{"compound": "CoB (cobalt monoboride)", "space_group": "I41/amd", "system": "(001) biaxial strain, ε = +0.5%", "expt.": "unstrained CoB (Pnma): volume = 7.86 Å³/atom (diffraction)", "method": "HSE06", "atomic volume [Å³ per atom]": 7.6}